DFT results

Task: estimate the DFT (PBEsol) result for FeSi-type RuGe(001) surface (film thickness 7.2 Å).
Answer: surface energy γ 1.9 J m-2

Q: What does DFT-LDA give for Sb substituting for Ge (site 1 of 4) in PbSi4CGe4 [Imm2] (5% Sb)?
A: The electronic DOS in a window of about ±0.4 eV centered on the Fermi energy is 0.184 states/eV per atom.

Task: estimate the DFT (PBE) result for the (101) surface of SrCo2Ge2 [I4/mmm] (11.2 Å film).
Answer: electron work function 4.2 eV

Q: What does SevenNet-l3i5 (machine-learned potential) give for a neutral O vacancy (V_O) (next to 2 Al and 2 Y) in rhombohedral YAlO₃ [R32] (40-atom cell, μi = μi(pure element))?
A: The E_f is 6.7 eV.

Task: estimate the DFT (PBEsol) result for the (010) surface of In3Al2GaN6 [Cm] (10.0 Å film).
Answer: E_vac − E_CBM 4.4 eV

Task: estimate the r2SCAN+D4 result for a 2D sheet of monoclinic AlSe [C2/m] (2 monolayers).
Answer: cleavage energy 0.2 J m-2

Q: What does DFT (r2SCAN) give for KNi2Se2 [I4/mmm]?
A: The calculated band gap Eg is 0.0 eV.
Experiment gives it a band gap of 0 eV (metallic, no gap).

Q: What does PBE0 give for the (11-20) surface of Ga4AlSb5 [R3m] (8.7 Å film)?
A: The calculated band gap Eg is 1.8 eV.
Experimentally, Al0.2Ga0.8Sb (alloy, F-43m) has a band gap of 0.94 eV (300 K, cast ingot, p-type 8.6e17 to 2.8e18 cm-3, optical).